Formula	Space group	System	Theory	Remark	Result	experiment
tetragonal Au1 Cu1	P4/mmm	at the lattice parameters of CuIn	DFT (PBE)	doubtful	⟨vF⟩ 9.095 10⁵ m/s	-
tetragonal Sb1 Se3	P4/mmm	sheared by +1.8% between the [001] and [100] axes	DFT (PBE)	doubtful	⟨vF⟩ 10.52 10⁵ m/s	-
tetragonal Ca1 Sn2 Zn1	P4/mmm	-	PBEsol+D3(BJ)	doubtful	⟨vF⟩ 6.648 10⁵ m/s	-
rhombohedral C1 Se1 Sn1 Sr1	R3m	external pressure of 2 GPa	DFT (PBEsol)	-	⟨vF⟩ 2.160 10⁵ m/s	-
orthorhombic Ag1 Co1 Cu1	Imm2	external pressure of 3 GPa	DFT-LDA	-	⟨vF⟩ 2.251 10⁵ m/s; spin polarization near the Fermi level -77.37 %; largest single-site spin moment (m_max) 1.620 μB	-
tetragonal Ag1 O2 Sc1	P4/mmm	-	DFT-LDA	-	⟨vF⟩ 2.200 10⁵ m/s	-
tetragonal Ge1 Mo1 Si1	I4mm	+4.5% axial strain along [110] at fixed cross-section	DFT-LDA	-	⟨vF⟩ 3.850 10⁵ m/s	-
NiAs-type zirconium monotelluride	-	-	DFT (r2SCAN)	doubtful	⟨vF⟩ 3.436 10⁵ m/s	-
PbP	P4/mmm	-	optB88-vdW	doubtful	⟨vF⟩ 10.07 10⁵ m/s	-
α-manganese monotelluride	-	-	WC	-	⟨vF⟩ 2.804 10⁵ m/s; largest single-site spin moment (m_max) 4.067 μB	ordered moment = 5 μB (NiAs type, for Mn)
cubic Ag1 Pt3	Pm3̄m	at the lattice parameters of Pt₃Zn	WC+SOC	-	⟨vF⟩ 4.043 10⁵ m/s	-
cubic Cu1 Ir1 Ni1 Ru1	F4̄3m	-	DFT (PBEsol)	-	⟨vF⟩ 1.967 10⁵ m/s	-
hexagonal ZrN (zirconium(III) nitride)	P6₃/mmc	-0.5% [0001] uniaxial strain	DFT (PBEsol)	doubtful	⟨vF⟩ 4.761 10⁵ m/s	-
beta1-trinickel silicide	-	+2.4% (111) biaxial strain	DFT (r2SCAN)	-	⟨vF⟩ 1.692 10⁵ m/s	-
tetragonal In (indium metal)	I4₁/amd	-	DFT (PBE)	doubtful	⟨vF⟩ 12.16 10⁵ m/s	-
B2 IrAl	Pm3̄m	-	DFT (PBE)	-	⟨vF⟩ 3.933 10⁵ m/s; isotropically averaged Drude plasma energy 4.357 eV; product of resistivity and electron mean free path, averaged over directions 23.19 10⁻¹⁶ Ω m²	-
trigonal Bi1 Br1 Sn1	P3m1	-	DFT-LDA	-	⟨vF⟩ 4.096 10⁵ m/s	-
cubic Ti3 Zn1	Pm3̄m	at the lattice parameters of Ti₃Au	DFT (PBEsol)	-	⟨vF⟩ 1.847 10⁵ m/s; isotropic shear modulus μ (Hill approximation) 51.87 GPa; modulus of elasticity (Hill average) 132.8 GPa; elastic stiffness coefficient c11 158.2 GPa; elastic stiffness coefficient c12 72.26 GPa; elastic stiffness coefficient c44 58.84 GPa	-
CoHgAsBr	P3m1	-	DFT (PBE)	-	⟨vF⟩ 2.717 10⁵ m/s	-
SiGe	P63/mmc	-	DFT (PBEsol)	-	⟨vF⟩ 11.36 10⁵ m/s; isotropic shear modulus μ (Hill approximation) 27.79 GPa; modulus of elasticity (Hill average) 74.92 GPa; relative energy E_rel (reference: Pmma structure) 257.4 meV per atom	-
tetragonal Bi2 Ga1 Tl1	P4/mmm	-	DFT (PBE)	doubtful	⟨vF⟩ 6.379 10⁵ m/s	-
bcc elemental magnesium	-	-	DFT (PBEsol)	doubtful	⟨vF⟩ 11.27 10⁵ m/s; relative energy E_rel (reference: P63/mmc structure) 15.70 meV per atom	-
Ag (metallic silver)	-	-	DFT (PBE)	-	⟨vF⟩ 13.91 10⁵ m/s; isotropic shear modulus μ (Hill approximation) 27.66 GPa; modulus of elasticity (Hill average) 75.41 GPa; elastic stiffness coefficient c11 111.6 GPa; elastic stiffness coefficient c12 81.83 GPa; elastic stiffness coefficient c44 41.83 GPa	shear modulus = 28 GPa (single crystal), Young's modulus = 82.7 GPa (isotropic), C11 = 120 GPa (fcc, single crystal, 298 K), C12 = 90.7 GPa (single crystal), C44 = 46.1 GPa
TiNbRu2	Fm-3m	-	DFT-LDA	-	⟨vF⟩ 3.489 10⁵ m/s	-